DFT results

PET-OMat-S (machine-learned potential) gives Sr$_3$RhC$_3$P$_2$N in Pm a bulk modulus of 31 GPa.
DFT (PBEsol) predicts that Mg$_4$IrCu in P4/mmm has a bulk modulus of 69 GPa.
DFT (PBEsol) gives Hf2BiSb5 in Cm a bulk modulus of 80 GPa.
PET-OMat-S (machine-learned potential) predicts that FeRu$_2$B$_3$ in R32 has a bulk modulus of 291 GPa.
r2SCAN meta-GGA gives PbS in P63/mmc a bulk modulus of 56 GPa. In the lab, PbS (Fm-3m) shows a bulk modulus of 58.6 GPa (295 K, Voigt-Reuss-Hill average of measured elastic constants).
HSE06 hybrid DFT predicts that Ca$_2$GeO$_4$ in Fddd has a bulk modulus of 98 GPa.
SevenNet-0+D3(BJ) (machine-learned potential) gives ordered HgSe$_{0.2}$Te$_{0.8}$ in Cm a bulk modulus of 40 GPa.
HSE12s gives Ni2ZnAl2 in P4/mbm a bulk modulus of 141 GPa.